Computed values

PBEsol gives YRh<sub>2</sub> (Fd-3m) a Poisson's ratio (Voigt–Reuss–Hill average) of 0.315, a longitudinal acoustic velocity (polycrystalline average) of 5.338 km/s, a transverse sound velocity v<sub>t</sub> of the polycrystalline aggregate of 2.772 km/s and a Debye temperature from elastic constants of 358.0 K. PBEsol gives ZrOs (Pm-3m) a Poisson's ratio (Voigt–Reuss–Hill average) of 0.294, a longitudinal acoustic velocity (polycrystalline average) of 5.231 km/s, a transverse sound velocity v<sub>t</sub> of the polycrystalline aggregate of 2.825 km/s and a Debye temperature from elastic constants of 364.1 K. Experiment gives Pt (Fm-3m) a Poisson's ratio of 0.39 (298 K, annealed), a longitudinal speed of sound of 3.96 km/s (polycrystal, 293 K), a transverse speed of sound of 1.67 km/s (polycrystal, 293 K) and a Debye temperature of 220 K (298 K, calorimetric, from heat capacity). PBE gives Pt (Fm-3m) a Poisson's ratio (Voigt–Reuss–Hill average) of 0.398, a longitudinal acoustic velocity (polycrystalline average) of 3.943 km/s, a transverse sound velocity v<sub>t</sub> of the polycrystalline aggregate of 1.622 km/s and a Debye temperature from elastic constants of 218.7 K. PBEsol predicts that NbRu2Al (Fm-3m) has a Poisson's ratio (Voigt–Reuss–Hill average) of 0.285, a longitudinal acoustic velocity (polycrystalline average) of 6.705 km/s, a transverse sound velocity v<sub>t</sub> of the polycrystalline aggregate of 3.679 km/s and a Debye temperature from elastic constants of 502.5 K. Experimentally, CdS (P63mc) has a Poisson's ratio of 0.38 and a longitudinal speed of sound of 4.5 km/s (single crystal, 300 K, piezoelectrically active mode). Experimentally, CdS (hexagonal, point group 6mm, P63mc) has a transverse speed of sound of 1800 m/s (single crystal, shear mode). Experimentally, CdS (wurtzite, P63mc) has a Debye temperature of 219 K (0 K). PBEsol gives hawleyite (CdS) a Poisson's ratio (Voigt–Reuss–Hill average) of 0.370, a longitudinal acoustic velocity (polycrystalline average) of 4.205 km/s, a transverse sound velocity v<sub>t</sub> of the polycrystalline aggregate of 1.912 km/s and a Debye temperature from elastic constants of 220.0 K. LDA gives Ti<sub>3</sub>CdC (Pm-3m) a Poisson's ratio (Voigt–Reuss–Hill average) of 0.231, a longitudinal acoustic velocity (polycrystalline average) of 7.178 km/s, a transverse sound velocity v<sub>t</sub> of the polycrystalline aggregate of 4.244 km/s and a Debye temperature from elastic constants of 575.8 K. In experiments on AlP (F-43m), the Debye temperature is 687 K (300 K). PET-OMAD-S (machine-learned potential) predicts that cubic AlP has a Poisson's ratio (Voigt–Reuss–Hill average) of 0.279, a longitudinal acoustic velocity (polycrystalline average) of 7.716 km/s, a transverse sound velocity v<sub>t</sub> of the polycrystalline aggregate of 4.272 km/s and a Debye temperature from elastic constants of 518.0 K. PBEsol predicts that antifluorite Na<sub>2</sub>S (Fm-3m) has a Poisson's ratio (Voigt–Reuss–Hill average) of 0.243, a longitudinal acoustic velocity (polycrystalline average) of 5.360 km/s, a transverse sound velocity v<sub>t</sub> of the polycrystalline aggregate of 3.123 km/s and a Debye temperature from elastic constants of 362.9 K. PBEsol predicts that MgBNi<sub>3</sub> (Pm-3m) has a Poisson's ratio (Voigt–Reuss–Hill average) of 0.358, a longitudinal acoustic velocity (polycrystalline average) of 6.119 km/s, a transverse sound velocity v<sub>t</sub> of the polycrystalline aggregate of 2.877 km/s and a Debye temperature from elastic constants of 431.4 K. Experimentally, CdSe (P63mc) has a Poisson's ratio of 0.37, a longitudinal speed of sound of 3.86 km/s (single crystal, 300 K, piezoelectrically active mode), a transverse speed of sound of 1.622 km/s (polycrystal, 295 K, ultrasonic pulse-echo) and a Debye temperature of 180 K. PBEsol predicts that rock salt CdSe has a Poisson's ratio (Voigt–Reuss–Hill average) of 0.313, a longitudinal acoustic velocity (polycrystalline average) of 3.975 km/s, a transverse sound velocity v<sub>t</sub> of the polycrystalline aggregate of 2.074 km/s and a Debye temperature from elastic constants of 244.9 K. PBEsol gives rock-salt BaS (Fm-3m) a Poisson's ratio (Voigt–Reuss–Hill average) of 0.261, a longitudinal acoustic velocity (polycrystalline average) of 4.308 km/s, a transverse sound velocity v<sub>t</sub> of the polycrystalline aggregate of 2.451 km/s and a Debye temperature from elastic constants of 255.8 K. PBEsol gives cubic Rb<sub>2</sub>Te a Poisson's ratio (Voigt–Reuss–Hill average) of 0.306, a longitudinal acoustic velocity (polycrystalline average) of 2.481 km/s, a transverse sound velocity v<sub>t</sub> of the polycrystalline aggregate of 1.312 km/s and a Debye temperature from elastic constants of 118.5 K. Experiment gives ZnS (F-43m) a Poisson's ratio of 0.31 (sphalerite), a longitudinal speed of sound of 5.4 km/s (from the elastic moduli and density), a transverse speed of sound of 2.56 km/s (sphalerite) and a Debye temperature of 341 K (sphalerite, 0 K). AM05 gives zinc blende ZnS (F-43m) a Poisson's ratio (Voigt–Reuss–Hill average) of 0.298, a longitudinal acoustic velocity (polycrystalline average) of 5.417 km/s, a transverse sound velocity v<sub>t</sub> of the polycrystalline aggregate of 2.905 km/s and a Debye temperature from elastic constants of 359.5 K. Experiment gives LiBr (Fm-3m) a Poisson's ratio of 0.267 (single crystal, 300 K), a longitudinal speed of sound of 3.613 km/s (rock salt, 300 K, Hill average of single-crystal elastic constants, ultrasonic pulse), a transverse speed of sound of 2.072 km/s (isotropic speed) and a Debye temperature of 247.8 K (rock salt, 300 K, from elastic constants, Hill average of room-temperature elastic constants). PET-OMAD-S (machine-learned potential) predicts that rock-salt LiBr (Fm-3m) has a Poisson's ratio (Voigt–Reuss–Hill average) of 0.237, a longitudinal acoustic velocity (polycrystalline average) of 3.894 km/s, a transverse sound velocity v<sub>t</sub> of the polycrystalline aggregate of 2.287 km/s and a Debye temperature from elastic constants of 279.0 K. When HfC (Fm-3m) is measured, the Poisson's ratio is 0.17 (298 K, approximate value) and the Debye temperature is 549 K (calorimetric, per gram-atom of alloy, low-temperature heat capacity). PBE predicts that rock salt HfC (Fm-3m) has a Poisson's ratio (Voigt–Reuss–Hill average) of 0.195, a longitudinal acoustic velocity (polycrystalline average) of 6.216 km/s, a transverse sound velocity v<sub>t</sub> of the polycrystalline aggregate of 3.828 km/s and a Debye temperature from elastic constants of 541.2 K. As measured, BaF2 (Fm-3m) has a Poisson's ratio of 0.31 (cubic, polycrystal, 293 K), a longitudinal speed of sound of 4.35 km/s (fluorite, polycrystal), a transverse speed of sound of 2.28 km/s (fluorite, polycrystal) and a Debye temperature of 283 K (cubic). PBEsol gives cubic BaF<sub>2</sub> a Poisson's ratio (Voigt–Reuss–Hill average) of 0.318, a longitudinal acoustic velocity (polycrystalline average) of 4.385 km/s, a transverse sound velocity v<sub>t</sub> of the polycrystalline aggregate of 2.266 km/s and a Debye temperature from elastic constants of 282.1 K. In experiments on SrF2 (Fm-3m), the Poisson's ratio is 0.29 (cubic, polycrystal, 293 K), the longitudinal speed of sound is 5.248 km/s (fluorite, 295 K, Hill average of single-crystal constants, ultrasonic pulse), the transverse speed of sound is 2.857 km/s (fluorite, 298 K, Hill average of single-crystal constants, ultrasonic pulse) and the Debye temperature is 380 K (from elastic constants, ultrasonic elastic constants at low temperature). LDA predicts that cubic SrF<sub>2</sub> (Fm-3m) has a Poisson's ratio (Voigt–Reuss–Hill average) of 0.307, a longitudinal acoustic velocity (polycrystalline average) of 5.439 km/s, a transverse sound velocity v<sub>t</sub> of the polycrystalline aggregate of 2.871 km/s and a Debye temperature from elastic constants of 386.3 K. As measured, ScN (Fm-3m) has a Debye temperature of 721 K. PBE gives rock-salt ScN (Fm-3m) a Poisson's ratio (Voigt–Reuss–Hill average) of 0.190, a longitudinal acoustic velocity (polycrystalline average) of 9.788 km/s, a transverse sound velocity v<sub>t</sub> of the polycrystalline aggregate of 6.059 km/s and a Debye temperature from elastic constants of 881.9 K. PBEsol predicts that cubic Laves phase NaAu<sub>2</sub> has a Poisson's ratio (Voigt–Reuss–Hill average) of 0.336, a longitudinal acoustic velocity (polycrystalline average) of 3.347 km/s, a transverse sound velocity v<sub>t</sub> of the polycrystalline aggregate of 1.663 km/s and a Debye temperature from elastic constants of 205.6 K. PBEsol gives rock salt CaSe a Poisson's ratio (Voigt–Reuss–Hill average) of 0.227, a longitudinal acoustic velocity (polycrystalline average) of 5.028 km/s, a transverse sound velocity v<sub>t</sub> of the polycrystalline aggregate of 2.989 km/s and a Debye temperature from elastic constants of 336.1 K. When AgBr (Fm-3m) is measured, the Poisson's ratio is 0.398 (rock salt, 298 K, Hill average of single-crystal constants, ultrasonic pulse), the longitudinal speed of sound is 3.06 km/s (low temperature, LA phonon velocity near zone centre) and the Debye temperature is 145 K (single crystal). PET-OMAD-S (machine-learned potential) predicts that rock salt AgBr (Fm-3m) has a Poisson's ratio (Voigt–Reuss–Hill average) of 0.413, a longitudinal acoustic velocity (polycrystalline average) of 3.045 km/s, a transverse sound velocity v<sub>t</sub> of the polycrystalline aggregate of 1.172 km/s and a Debye temperature from elastic constants of 139.4 K. As measured, unstrained AlSb (F-43m) has a Poisson's ratio of 0.268 (isotropic average of measured elastic constants), a longitudinal speed of sound of 4.85 km/s (298 K), a transverse speed of sound of 2.84 km/s and a Debye temperature of 292 K (referred to 0 K). PBEsol predicts that zinc blende AlSb ([111] axis strained uniaxially by +2.25%) has a Poisson's ratio (Voigt–Reuss–Hill average) of 0.259, a longitudinal acoustic velocity (polycrystalline average) of 4.620 km/s, a transverse sound velocity v<sub>t</sub> of the polycrystalline aggregate of 2.635 km/s and a Debye temperature from elastic constants of 282.1 K. PBEsol gives ordered In<sub>0.25</sub>Al<sub>0.75</sub>Sb (P-43m) a Poisson's ratio (Voigt–Reuss–Hill average) of 0.280, a Vickers hardness (empirical model) of 3.969 GPa, a longitudinal acoustic velocity (polycrystalline average) of 4.303 km/s, a transverse sound velocity v<sub>t</sub> of the polycrystalline aggregate of 2.380 km/s and a Debye temperature from elastic constants of 252.6 K. Experiment gives PbS (Fm-3m) a Poisson's ratio of 0.27 (polycrystal), a longitudinal speed of sound of 3460 m/s (NaCl type), a transverse speed of sound of 1900 m/s (300 K, ultrasonic pulse-echo) and a Debye temperature of 227 K (cubic, single crystal). PBEsol predicts that galena (PbS) has a Poisson's ratio (Voigt–Reuss–Hill average) of 0.268, a longitudinal acoustic velocity (polycrystalline average) of 3.669 km/s, a transverse sound velocity v<sub>t</sub> of the polycrystalline aggregate of 2.066 km/s and a Debye temperature from elastic constants of 231.9 K. Measurements on unstrained SiC (3C, F-43m) find a Debye temperature of 1200 K (quoted as acoustic-phonon Debye temperature, approximate). Measurements on unstrained SiC (beta, F-43m) find a Poisson's ratio of 0.16 (ceramic, sintered, about 93% dense). Measurements on unstrained SiC (cubic, F-43m) find a longitudinal speed of sound of 11.2 km/s. Measurements on unstrained SiC (phase not stated) find a transverse speed of sound of 7600 m/s, or 7.6 km/s (ceramic, 1.8% porosity). PBEsol predicts that 3C-SiC (F-43m) ([110] axis strained uniaxially by -1%) has a Poisson's ratio (Voigt–Reuss–Hill average) of 0.176, a longitudinal acoustic velocity (polycrystalline average) of 12.15 km/s, a transverse sound velocity v<sub>t</sub> of the polycrystalline aggregate of 7.621 km/s and a Debye temperature from elastic constants of 1150 K. PBEsol predicts that rock salt SrTe (+1.2% (110) biaxial strain) has a Poisson's ratio (Voigt–Reuss–Hill average) of 0.238, a longitudinal acoustic velocity (polycrystalline average) of 3.554 km/s, a transverse sound velocity v<sub>t</sub> of the polycrystalline aggregate of 2.084 km/s and a Debye temperature from elastic constants of 207.2 K. Experiment gives NaBr (Fm-3m) a Poisson's ratio of 0.26, a longitudinal speed of sound of 3.284 km/s (298 K), a transverse speed of sound of 1.928 km/s (rock salt, 298 K, Hill average of single-crystal elastic constants, ultrasonic pulse) and a Debye temperature of 225 K (cubic, single crystal). PBEsol predicts that B1 NaBr has a Poisson's ratio (Voigt–Reuss–Hill average) of 0.263, a longitudinal acoustic velocity (polycrystalline average) of 3.400 km/s, a transverse sound velocity v<sub>t</sub> of the polycrystalline aggregate of 1.929 km/s and a Debye temperature from elastic constants of 215.4 K. PBE predicts that rock salt SrS has a Poisson's ratio (Voigt–Reuss–Hill average) of 0.228, a longitudinal acoustic velocity (polycrystalline average) of 5.073 km/s, a transverse sound velocity v<sub>t</sub> of the polycrystalline aggregate of 3.013 km/s and a Debye temperature from elastic constants of 327.6 K. In the lab, LiI (Fm-3m) shows a Poisson's ratio of 0.262 (NaCl structure, polycrystal, 298 K, Voigt-Reuss-Hill average of single-crystal constants, from single-crystal elastic constants), a longitudinal speed of sound of 2.846 km/s (isotropic speed), a transverse speed of sound of 1.609 km/s (NaCl structure, polycrystal, derived from elastic constants and density, VRH average) and a Debye temperature of 179.8 K (rock salt, single crystal, 295 K, from elastic constants, from Hill average velocities, ultrasonic pulse). PBE gives cubic LiI a Poisson's ratio (Voigt–Reuss–Hill average) of 0.242, a longitudinal acoustic velocity (polycrystalline average) of 2.991 km/s, a transverse sound velocity v<sub>t</sub> of the polycrystalline aggregate of 1.745 km/s and a Debye temperature from elastic constants of 191.3 K. PBEsol predicts that L12 TiPd<sub>3</sub> (Pm-3m) has a Poisson's ratio (Voigt–Reuss–Hill average) of 0.292, a longitudinal acoustic velocity (polycrystalline average) of 5.697 km/s, a transverse sound velocity v<sub>t</sub> of the polycrystalline aggregate of 3.086 km/s and a Debye temperature from elastic constants of 421.0 K. PBEsol predicts that antifluorite Rb<sub>2</sub>S has a Poisson's ratio (Voigt–Reuss–Hill average) of 0.307, a longitudinal acoustic velocity (polycrystalline average) of 3.110 km/s, a transverse sound velocity v<sub>t</sub> of the polycrystalline aggregate of 1.640 km/s and a Debye temperature from elastic constants of 163.5 K. Experiment gives Nb0.5Mo0.5 (alloy, bcc, Im-3m) a Debye temperature of 380 K (calorimetric). PBEsol predicts that NbMo (Pm-3m) has a Poisson's ratio (Voigt–Reuss–Hill average) of 0.335, a longitudinal acoustic velocity (polycrystalline average) of 6.024 km/s, a transverse sound velocity v<sub>t</sub> of the polycrystalline aggregate of 2.998 km/s and a Debye temperature from elastic constants of 395.1 K.